Simulation summary

At the r2SCAN level, Pd3B2 (Ia-3) shows a volume per atom of 12.8 A^3/atom. At the r2SCAN level, Ba3Nd2Ag2O5Te2 (Cmc21) shows a volume per atom of 22.6 A^3/atom. According to r2SCAN, hexagonal tungsten(VI) oxide (#184) has a volume per atom of 14.3 A^3/atom. Experimentally, WO3 (P21/c) has a volume of 13.24 Å³/atom (diffraction). According to PBEsol, TiIr (P4/mmm) has a volume per atom of 14.6 A^3/atom. When it is measured, the volume is 15.21 Å³/atom (diffraction). According to r2SCAN, Hg2Zn3GeP2Se4 (P-4m2) has a volume per atom of 23.7 A^3/atom. At the r2SCAN level, monoclinic CuCdGaS<sub>3</sub> (#8) shows a volume per atom of 20.7 A^3/atom. According to r2SCAN+rVV10, AgW19Te6Se32 (R3) has a volume per atom of 22.5 A^3/atom. At the r2SCANh level, rhombohedral Na<sub>3</sub>Lu<sub>4</sub>YAg<sub>2</sub>O<sub>10</sub> (#166) shows a volume per atom of 14.2 A^3/atom. At the r2SCAN level, orthorhombic lanthanum monogermanide (#63) shows a volume per atom of 27.0 A^3/atom. At the r2SCAN+rVV10 level, Cs4Nb20S41 (R3m) shows a volume per atom of 24.9 A^3/atom. At the r2SCAN level, Ga8Al7PbAs16 (Fmm2) shows a volume per atom of 23.4 A^3/atom. According to r2SCAN+rVV10, H2SiCO (P-62m) has a volume per atom of 10.0 A^3/atom. At the r2SCAN level, GdGe26Si26Bi (R3m) shows a volume per atom of 21.8 A^3/atom. At the HSE06 level, Cu2MgGeO4 (P2/m) shows a volume per atom of 10.9 A^3/atom. At the r2SCAN+rVV10 level, B1 cadmium sulphide shows a volume per atom of 20.0 A^3/atom. In the lab, CdS (F-43m) shows a volume of 24.81 Å³/atom (diffraction). At the r2SCAN+rVV10 level, triclinic (H<sub>3</sub>O)<sub>8</sub>NiSn<sub>3</sub>(Cl<sub>2</sub>)Cl<sub>22</sub>·32H<sub>2</sub>O (#1) shows a volume per atom of 11.0 A^3/atom. According to r2SCAN, monoclinic BaBiO<sub>2</sub>(NO<sub>3</sub>) (#8) has a volume per atom of 16.7 A^3/atom. According to HSE06+D3, orthorhombic Rb<sub>7</sub>AsS<sub>2</sub> (#63) has a volume per atom of 35.4 A^3/atom. At the r2SCAN level, Zr6Ga2C (P21/c) shows a volume per atom of 19.8 A^3/atom. At the PBEsol level, tetragonal Mg<sub>2</sub>RhPt<sub>2</sub> (#139) shows a volume per atom of 15.1 A^3/atom. According to PBEsol, HfTa2B6 (P6/mmm) has a volume per atom of 9.2 A^3/atom. At the r2SCAN level, trigonal Zr<sub>2</sub>In<sub>2</sub>C (#164) shows a volume per atom of 19.3 A^3/atom. At the r2SCAN level, cubic Fe<sub>3</sub>Ge (#221) shows a volume per atom of 12.3 A^3/atom. Experimentally, Fe3Ge (P63/mmc) has a volume of 12.21 Å³/atom (diffraction). At the r2SCAN level, hexagonal aluminum nitride (#184) shows a volume per atom of 12.9 A^3/atom. As measured, AlN (P63mc) has a volume of 10.43 Å³/atom (diffraction). According to r2SCAN, rhombohedral Ti<sub>5</sub>Au<sub>4</sub>C<sub>4</sub> (#166) has a volume per atom of 13.1 A^3/atom. According to r2SCAN, cubic uranium trialuminide (#221) (spin polarization neglected) has a volume per atom of 18.8 A^3/atom. In the lab, UAl3 (Pm-3m) shows a volume of 19.23 Å³/atom (diffraction). According to r2SCAN, G-phase Ti<sub>6</sub>Co<sub>7</sub>Al<sub>16</sub> has a volume per atom of 13.8 A^3/atom. According to r2SCAN, monoclinic Na<sub>15</sub>Ag(CN<sub>2</sub>)<sub>8</sub> (#8) has a volume per atom of 12.8 A^3/atom. According to r2SCAN, orthorhombic Sc<sub>2</sub>TiTa<sub>2</sub>Si<sub>4</sub> (#62) has a volume per atom of 16.5 A^3/atom. At the r2SCAN level, orthorhombic Nd<sub>2</sub>Rh<sub>2</sub>Al (#64) shows a volume per atom of 21.5 A^3/atom. At the r2SCAN level, trigonal Sc<sub>6</sub>Sb<sub>3</sub>N<sub>5</sub> (#164) shows a volume per atom of 15.4 A^3/atom. At the r2SCAN level, orthorhombic rubidium perrhenate (#60) shows a volume per atom of 20.0 A^3/atom.